Computed values

trigonal Ga₂AlN₃ (No. 156), neutral Al vacancy (site 2 of 2), 48-atom cell by PBEsol -> largest spin moment on one atom 0.442 μB
Eu2Cl3F (Pn-3m) by PBE -> largest spin moment on one atom 6.830 μB
cubic Mo₄GaSe₈ (No. 216) by r²SCAN -> largest spin moment on one atom 0.182 μB
MgCdTe2 (P-4m2), Bi substituting for Mg, 1 in 8 by PBE -> largest spin moment on one atom 0.396 μB
orthorhombic CrSBr (No. 59) by LDA -> largest spin moment on one atom 2.712 μB [expt.: ordered moment = 3.09 μB (for Cr, at 1.8 K, by neutron diffraction, on a powder)]
rhombohedral Cd₂Al₃CrS₈ (No. 166) by r2SCAN+rVV10 -> largest spin moment on one atom 2.769 μB
monoclinic In₂Al₃P₂As₃ (No. 8), neutral Al vacancy (next to 1 As and 3 P), 30-atom cell by LDA -> largest spin moment on one atom 0.123 μB
NaCuO (I4/mmm), Ni substituting for Cu, 1 in 12 by PW91 -> largest spin moment on one atom 0.761 μB
rhombohedral GaAlAsSb (No. 160), neutral As antisite on the Ga site, under +0.8% of biaxial strain in the (0001) plane (on the ordered crystal's own axes), 28-atom cell by PBE0 -> largest spin moment on one atom 0.000 μB
LaBi2FeO6 (R3) by PBEsol -> largest spin moment on one atom 3.691 μB
HfVO4 (P21) by r2SCAN+D3(BJ)-ATM -> largest spin moment on one atom 0.830 μB
tetragonal VNbO₄(100) surface (No. 119), 5.8 Å film by r²SCAN -> largest spin moment on one atom 1.664 μB
trigonal CdMnTe₂(112̄0) surface (No. 156), 9.0 Å film by r²SCAN (remark: not the ground state) -> largest spin moment on one atom 4.433 μB
NaCrSe2, (11-20) film, about 8 Å thick (on the ordered crystal's own axes), with Ag for the outermost Na by HSE06 -> largest spin moment on one atom 3.281 μB
trigonal HgCd₂S₂Se (No. 156), Mn-for-Cd substitution (next to 4 S), 1 in 8 by PBE -> largest spin moment on one atom 4.098 μB
rhombohedral MnS (No. 166) by RPBE -> largest spin moment on one atom 4.261 μB [expt.: MnS (α, Fm-3m): ordered moment = 5 μB (for Mn, low temperature, neutron diffraction)]